DFT results

Al2In2AsPSb2 (Pm, monoclinic); DFT-r2SCAN; mean atomic volume: 28.0 Å3/atom
MoTiWS6 (Cm, monoclinic); PBE+D3(BJ); mean atomic volume: 17.4 Å3/atom
Al2LiNaSi4O12 (C2, monoclinic); DFT-PBEsol; mean atomic volume: 10.0 Å3/atom
CoFe7 (Im-3m, cubic); PET-OMat-S (machine-learned potential); mean atomic volume: 11.5 Å3/atom
Ru2PAs (Pmn21, orthorhombic); DFT-PBEsol; mean atomic volume: 14.0 Å3/atom
Cd2SiO4 (Pbam, orthorhombic); MACE-MPA-0 (machine-learned potential); mean atomic volume: 11.2 Å3/atom
cristobalite SiO2 (P41212, tetragonal); Tersoff (force field); mean atomic volume: 15.3 Å3/atom; vs observed: volume = 14.35 Å³/atom (diffraction)
NbTaC2 (P-6m2, hexagonal); PET-OMAD-S (machine-learned potential); mean atomic volume: 12.9 Å3/atom
CoNi4Si5 (Cmmm); MACE-MPA-0 (machine-learned potential); mean atomic volume: 11.0 Å3/atom
Zn2Hg2CdTe5 (Imm2, orthorhombic); DFT-PBE; mean atomic volume: 33.6 Å3/atom
zinc-blende SnC (F-43m); LAK; mean atomic volume: 16.6 Å3/atom
Co2InNa3O6 (C2/m, monoclinic); DFT-PBEsol; mean atomic volume: 10.4 Å3/atom
CeNi2GaAs (I4mm); MACE-MPA-0 (machine-learned potential); mean atomic volume: 16.7 Å3/atom
Ni2YB2C (I4/mmm, tetragonal); DFT-PBEsol; mean atomic volume: 10.6 Å3/atom
AlIn2Ga3As6 (P31m); PET-OMAD-S+D3(BJ) (machine-learned potential); mean atomic volume: 23.7 Å3/atom
GaSb3SeTe5 (Pm, monoclinic); DFT-PBE; mean atomic volume: 32.2 Å3/atom
In2NSb (R3m); DFT-PBEsol; mean atomic volume: 23.5 Å3/atom
AlB3N4 (P-6m2, hexagonal); DFT (LDA); mean atomic volume: 10.0 Å3/atom
Al3Li5Ca4 (P2/m, monoclinic); r2SCAN+D3(BJ); mean atomic volume: 23.4 Å3/atom
SnGeSb4Te5S3 (Cm, monoclinic); rev-vdW-DF2; mean atomic volume: 29.4 Å3/atom
Sn2KSiP3 (Pmc21, orthorhombic); PET-OMAD-S (machine-learned potential); mean atomic volume: 25.5 Å3/atom
KTlAg6Se4 (Cm); LAK; mean atomic volume: 26.1 Å3/atom
BiPd4Sr2AsP2 (Amm2, orthorhombic); SCAN; mean atomic volume: 20.2 Å3/atom
Al2B2P3Sb (P1, triclinic); DFT-PBEsol; mean atomic volume: 17.0 Å3/atom
MoTiNb2S8 (Pm, monoclinic); DFT-PBE; mean atomic volume: 19.2 Å3/atom
NiCoFe2 (P4/mmm, tetragonal); DFT-PBEsol; mean atomic volume: 11.0 Å3/atom
Li3Ga2AlO6 (C2/m); MACE-MPA-0+D3(BJ) (machine-learned potential); mean atomic volume: 8.6 Å3/atom
AlIn2ScN4 (Pmm2, orthorhombic); SevenNet-0 (machine-learned potential); mean atomic volume: 11.7 Å3/atom
ZB InP; DFT-r2SCAN; mean atomic volume: 25.7 Å3/atom; vs observed: volume = 25.03 Å³/atom (diffraction)
PbSi5GeC5 (Cm, monoclinic); DFT-PBEsol; mean atomic volume: 12.9 Å3/atom
ZnGaInO4 (Imma, orthorhombic); DFT-PBE; mean atomic volume: 12.2 Å3/atom
SnZr2GeO8 (Immm, orthorhombic); rigid-ion Morse (force field); mean atomic volume: 11.7 Å3/atom